{"formula": "Pt₂SnS₃Se₃", "sg": "#8", "xc": "rev-vdW-DF2", "computed VBM–CBM gap [eV]": 0.16}
{"formula": "Ag2HgSiSeTe3", "sg": "P1", "xc": "DFT-r2SCAN", "density [g/cm3]": 6.148, "average nearest-neighbor distance ⟨dNN⟩ [Å]": 2.541, "unit cell dimension a [Å]": 7.098, "b [Å]": 7.312, "lattice parameter c [Å]": 9.586}
{"formula": "BiCdTl₃", "sg": "#11", "xc": "DFT-PBEsol", "Voigt–Reuss–Hill shear modulus [GPa]": 8.55, "Young's modulus E in the Hill approximation [GPa]": 23.88, "Poisson's ratio (Voigt–Reuss–Hill average)": 0.396, "longitudinal acoustic velocity (polycrystalline average) [km s⁻¹]": 2.116, "speed of sound (shear waves, polycrystal) [km s⁻¹]": 0.877, "Debye temperature derived from elastic moduli [K]": 97.38}
{"formula": "Pt₂NbLi", "sg": "#123", "xc": "PET-OMAD-S (machine-learned potential)", "remark": "without LO-TO splitting", "top zone-centre optical mode [cm⁻¹]": 450}
{"formula": "CsAsH", "sg": "#12", "xc": "PET-MAD-S 1.6 (machine-learned potential)", "formation energy [eV/atom]": -0.39}
{"formula": "Al₂TeSe", "sg": "#187", "xc": "evGW0@r2SCAN", "computed Eg^dir [eV]": 2.714}
{"formula": "WTaCr₂N₄", "sg": "#143", "xc": "DFT-r2SCAN", "mean density of states in a window of roughly ±0.4 eV centred on EF [states/eV per atom]": 0.405, "spin polarization P close to the Fermi level [%]": 6.03, "largest atomic spin magnetic moment [Bohr magnetons]": 1.856}
{"formula": "Mn2CoSn", "sg": "F-43m", "case": "at 15 GPa", "xc": "DFT-r2SCAN", "unit cell dimension a [Å]": 6.007, "density [g/cm3]": 8.810, "average nearest-neighbor distance ⟨dNN⟩ [Å]": 2.601, "distance from tin to the closest atom in its first coordination shell [Å]": 2.601, "d_max from Sn to its first coordination shell [Å]": 2.601, "volumetric strain [%]": -9.373, "measured": "Mn2CoSn (F-43m) at ambient pressure: a = 6.059 Å (polycrystal, powder XRD)"}
{"formula": "Hg₄Se₃Te", "sg": "#160", "xc": "Stillinger-Weber (force field)", "B0 [GPa]": 48}
{"formula": "HgGa4As4Se", "sg": "R3m", "case": "+1.2% uniaxial strain along [1-100]", "xc": "DFT-r2SCAN", "V/N [Å^3/atom]": 24.0}
{"formula": "Cd₄SnSe₄Te", "sg": "#160", "case": "+2.4% biaxial strain in the (0001) plane", "xc": "DFT-PBEsol", "mean density of states in a window of roughly ±0.2 eV centred on EF [states/eV per atom]": 0.148, "elastic strain energy [meV atom⁻¹]": 7.905, "mean biaxial stress (tension positive) [GPa]": 2.224}
{"formula": "HfN", "sg": "F-43m", "xc": "revTPSS", "mean density of states in a window of roughly ±0.2 eV centred on EF [states/eV per atom]": 0.319, "E − E(P63/mmc) [meV atom⁻¹]": 381.5}
{"formula": "Fe₂MnTa₃", "sg": "#123", "xc": "TM", "formation energy [eV/atom]": -0.21}
{"formula": "Zn₃NiGd₂", "sg": "#25", "case": "-0.75% uniaxial strain along [010]", "xc": "DFT-PBEsol", "mean density of states in a window of roughly ±0.2 eV centred on EF [states/eV per atom]": 0.814, "spin polarization P close to the Fermi level [%]": 1.57, "largest atomic spin magnetic moment [Bohr magnetons]": 6.846, "elastic strain energy [meV atom⁻¹]": 0.352, "uniaxial stress (tension positive) [GPa]": -0.575}
{"formula": "Pb₂SeS", "sg": "#123", "case": "+1.5% shear strain between [001] and [110]", "xc": "CAM-B3LYP", "computed VBM–CBM gap [eV]": 3.13, "measured": "unstrained PbS0.5Se0.5 (alloy, Fm-3m): band gap 0.33 eV (300 K)"}
{"formula": "InAuNi", "sg": "#74", "case": "+0.8% uniaxial strain along [010]", "xc": "DFT-PBEsol", "mean density of states in a window of roughly ±0.2 eV centred on EF [states/eV per atom]": 0.465, "elastic strain energy [meV atom⁻¹]": 0.195, "uniaxial stress (tension positive) [GPa]": 0.562}